DFT results

PBE gives L12 Pt3Ni [Pm-3m] an incompressibility of 251 GPa.
r2SCAN predicts that Hf2TiNiSi4 [Pm, #6] has a length of lattice vector a of 5.036 angstrom, a b of 3.700 angstrom, a lattice parameter c of 6.825 angstrom, a calculated density of 7.647 g/cc, an average distance from each atom to its closest neighbor of 2.432 angstrom and an angle β between the conventional lattice vectors a and c of 100.5 degrees.
PBEsol gives Co2PtCu [Cm, #8] a calculated density of 12.97 g/cc, an average distance from each atom to its closest neighbor of 2.494 angstrom, a length of lattice vector a of 8.451 angstrom, a b of 2.611 angstrom, a lattice parameter c of 4.448 angstrom and an angle β between the conventional lattice vectors a and c of 100.9 degrees.
optB88-vdW predicts that ZrSe2 [Fm-3m] has a volume of 24.0 Å³ per atom.
PBE gives a sheet of ScSbSeSTe a length of lattice vector a of 4.037 angstrom, a b of 6.992 angstrom, an average distance from each atom to its closest neighbor of 2.707 angstrom, a thickness between the outermost atoms of 6.845 angstrom, a shortest center-to-vertex distance in the Se coordination polyhedron of 2.646 angstrom and a maximum distance from Se to its first-shell neighbors of 2.819 angstrom.
PET-OMat-S (machine-learned potential) gives CoCuAl3 [P3m1, #156] an E_f of -0.39 eV atom⁻¹.
PBE gives IrCo3 [R-3m, #166] a volume of 12.1 Å³ per atom.
PBE+U gives Ca3ZnF8 [Cmmm] (-2.4% biaxial strain in the (100) plane) an effective mass of electrons of 0.60 mₑ.
PBE predicts that Sc2InAlO6 [R3] (-1% biaxial strain in the (0001) plane) has a volume of 11.2 Å³ per atom.
RPBE gives Fe2CoNi [R3m, #160] (remark: doubtful: it includes the strain energy of another functional's geometry) an E_f of 0.05 eV atom⁻¹.
MACE-MPA-0 (machine-learned potential) gives Y2AlCoO6 [P-6m2, #187] (remark: not the ground state) an elastic stiffness coefficient c44 of 101.0 GPa.
LDA predicts that AlB3N4 [P-4m2, #115] ((110) biaxial strain, ε = -3%) has a directional harmonic mean hole mass ⟨1/mh*⟩⁻¹ of 0.823 mₑ, a strain energy of 27.75 meV atom⁻¹ and a mean biaxial stress (tension positive) of -22.47 GPa.
r2SCAN gives InBi [Pmmn, #59] an E_f of 0.01 eV atom⁻¹.
MS2 gives SnGeTi2O8 [Pmmm] (+1.6% uniaxial strain along [001]) (remark: doubtful: it includes the strain energy of another functional's geometry) a strain energy of 2.636 meV atom⁻¹.
PBE+D3(BJ) gives InSe [R3m] (+1.5% biaxial strain in the (0001) plane) a strain energy of 2.563 meV atom⁻¹ and a mean biaxial stress (tension positive) of 1.067 GPa.
PBE+D3(BJ) predicts that Re2S3Se [P3m1, #156] has a DOS within ~0.2 eV of EF of 0.781 states/eV per atom.
r2SCAN predicts that PdAgCuIn [P3m1] has a DOS within ~0.2 eV of EF of 0.320 states/eV per atom and an average Fermi velocity of 8.837 10⁵ m/s.
r2SCAN gives TaNb2PO10 [Pm, #6] a directional harmonic mean hole mass ⟨1/mh*⟩⁻¹ of 1.933 mₑ.
revTPSS gives InScO3 [Pm-3m, #221] a DOS within ~0.2 eV of EF of 0.458 states/eV per atom.
PBEsol predicts that TaSiC2 [P63mc, #186] has a volume of 12.2 Å³ per atom.
Experiment gives CdSe (P63mc) at ambient pressure a hole mass of 0.6 m_e. GLLB-SC gives wurtzite CdSe (at a pressure of 2 GPa) a directional harmonic mean hole mass ⟨1/mh*⟩⁻¹ of 0.261 mₑ.
MACE-MPA-0 (machine-learned potential) predicts that ZrWC2 [Pmm2, #25] has a volume of 11.6 Å³ per atom.
PBEsol predicts that ScCu2InO4 [C2/m] (-2.25% biaxial strain in the (001) plane) has a strain energy of 9.907 meV atom⁻¹ and a mean biaxial stress (tension positive) of -5.248 GPa.
PBE predicts that Hf4C3N [Pm-3m, #221] has a length of lattice vector a of 4.619 angstrom, a calculated density of 12.87 g/cc, an average distance from each atom to its closest neighbor of 2.310 angstrom, a shortest center-to-vertex distance in the Hf coordination polyhedron of 2.310 angstrom and a maximum distance from Hf to its first-shell neighbors of 2.310 angstrom.
PET-OMat-S (machine-learned potential) gives PtAg3 [Pnnm, #58] a G_VRH of 35.77 GPa and a Young's modulus (Voigt–Reuss–Hill average) of 97.53 GPa.
PBEsol predicts that NaLiB2Br8 [Amm2, #38] has an E_f of -0.96 eV atom⁻¹.
MACE-MPA-0 (machine-learned potential) gives Cr6ZnGeC2 [P4/mmm, #123] an elastic stiffness coefficient c44 of 45.69 GPa.
PBEsol predicts that Y3TaO7 [C2221] has an effective mass of electrons of 1.11 mₑ.
rev-vdW-DF2 predicts that BaPd2P2 [P4/mmm, #123] has a DOS within ~0.2 eV of EF of 0.435 states/eV per atom.
Stillinger-Weber (force field) gives ZnHgSSe [R3m, #160] (+1% strain applied along the [11-20] axis) a strain energy of 0.589 meV atom⁻¹ and a uniaxial normal stress (compression negative) of 0.789 GPa.
SCAN gives Li2Au [R3m, #160] a DOS within ~0.2 eV of EF of 0.335 states/eV per atom and an average Fermi velocity of 8.808 10⁵ m/s.
In the lab, SrBr2 (P4/n) shows a volume of 32.08 Å³/atom (diffraction). PBE predicts that fluorite-type SrBr2 has a volume of 34.5 Å³ per atom.